Calculated properties

Calculations on monoclinic Co1 Mo2 Ni1 Si8 in P2/m, #10 with DFT-PBE yield a volume of 14 Å³/atom.
With DFT (LDA), we obtain for hexagonal Mo1 S4 Sn1 in P-6m2, #187 a volume of 19 Å³/atom.
With DFT-PBE, we obtain for Al2ScInN4 in I-4m2 a volume of 11 Å³/atom.
Calculations on hexagonal Au5 Sr1 in P6/mmm, #191 with DFT-PBEsol yield a volume of 21 Å³/atom. In the lab, it shows a volume of 21.10 Å³/atom (diffraction).
With r2SCAN+D3(BJ), we obtain for BPS4 in I222 (+1.2% biaxial strain in the (001) plane) a volume of 22 Å³/atom. When unstrained BPS4 (I222) is measured, the volume is 22.15 Å³/atom (diffraction).
Calculations on hexagonal Co6 Ge4 Nb1 Si2 in P-6m2, #187 with PET-OMat-S (machine-learned potential) yield a volume of 13 Å³/atom.
With DFT-PBEsol, we obtain for CoPtNi2Si4 in Pm (-1% uniaxial strain along [001]) a volume of 12 Å³/atom.
With DFT-PBEsol, we obtain for Na4BN2Cl in P4/mmm (remark: doubtful) a volume of 26 Å³/atom.
Calculations on LuNbO4 in P-4m2 with DFT-PBE yield a volume of 12 Å³/atom.
Calculations on YVO4 in I41/amd with DFT-PBEsol yield a volume of 13 Å³/atom. In experiments on it, the volume is 13.28 Å³/atom (diffraction).
With DFT (LDA), we obtain for tetragonal titanium nickelide in P4/nmm, #129 (under biaxial strain of +2% in the (001) plane) a volume of 13 Å³/atom. As measured, unstrained TiNi (P21/m) has a volume of 13.70 Å³/atom (diffraction).
Calculations on monoclinic C3 Hf2 Ta1 in C2/m, #12 with DFT-PBEsol yield a volume of 12 Å³/atom.
With Stillinger-Weber (force field), we obtain for orthorhombic ordered CdS₀.₂₅Te₀.₇₅ in Pmm2, #25 a volume of 31 Å³/atom.
Calculations on trigonal ordered Mg₀.₃₇₅Zn₀.₆₂₅O in P3m1, #156 (P3m1-type order, 12% pairs of dissimilar atoms) with DFT-PBEsol yield a volume of 12 Å³/atom.
Calculations on orthorhombic ordered Ta₀.₅Nb₀.₅N in Amm2, #38 (under uniaxial strain of +1% in the [100] direction) with MACE-MPA-0 (machine-learned potential) yield a volume of 11 Å³/atom.
With DFT-PBE, we obtain for rhombohedral Bi1 Li2 Nb1 O6 in R-3, #148 (under biaxial strain of +1.5% in the (0001) plane) a volume of 12 Å³/atom.
With DFT-PBEsol, we obtain for monoclinic ordered Hf₀.₅Zr₀.₂₅Ti₀.₂₅Si in Pm, #6 a volume of 16 Å³/atom.
With EAM (force field), we obtain for W7Mo in C2/m a volume of 16 Å³/atom.
With DFT-PBE, we obtain for YAlP2 in P3m1 a volume of 26 Å³/atom.
With DFT (r2SCAN), we obtain for trigonal Ag1 Pt1 Ru2 in P3m1, #156 (under 8 GPa) a volume of 14 Å³/atom.
With PET-OMat-S (machine-learned potential), we obtain for monoclinic Ag5 Al3 in C2, #5 a volume of 17 Å³/atom.
Calculations on hexagonal ordered In₀.₅Ga₀.₅S in P-6m2, #187 with PBE+D3 yield a volume of 24 Å³/atom.
Calculations on tetragonal Al1 Cu2 Ti1 in P4mm, #99 with MACE-MPA-0 (machine-learned potential) yield a volume of 14 Å³/atom. Experimentally, Al1 Cu2 Ti1 (Fm-3m) has a volume of 13.66 Å³/atom (diffraction).
Calculations on elemental rhodium with DFT-PBEsol yield a volume of 14 Å³/atom. Experimentally, it has a volume of 13.75 Å³/atom (diffraction).
With MACE-MPA-0 (machine-learned potential), we obtain for rhombohedral Cl1 H1 Na2 in R-3m, #166 (under biaxial strain of -2.4% in the (0001) plane) a volume of 18 Å³/atom.
Calculations on trigonal Au6 Cs4 S5 in P31m, #157 with PET-MAD-S 1.6 (machine-learned potential) yield a volume of 33 Å³/atom. As measured, it has a volume of 32.04 Å³/atom (diffraction).
Calculations on Mg3ZnO4 in P4/mmm (-3% uniaxial strain along [001]) with PET-OMAD-S (machine-learned potential) yield a volume of 9 Å³/atom.
With DFT (LDA), we obtain for Cd2SbBr in P3m1 (at 4 GPa) a volume of 26 Å³/atom.
Calculations on Ba2ZrSnO6 in P4/mmm with DFT-PBEsol yield a volume of 14 Å³/atom.
Calculations on elemental silicon with WC yield a volume of 20 Å³/atom. Measurements on it find a volume of 20.02 Å³/atom (298 K, diffraction).
Calculations on monoclinic Gd2 Ge2 Re3 Si2 in P2₁/c, #14 with PBE+U yield a volume of 17 Å³/atom.
Calculations on rhombohedral Cd1 Pb1 S1 Se1 in R3m, #160 with PET-OMat-S (machine-learned potential) yield a volume of 25 Å³/atom.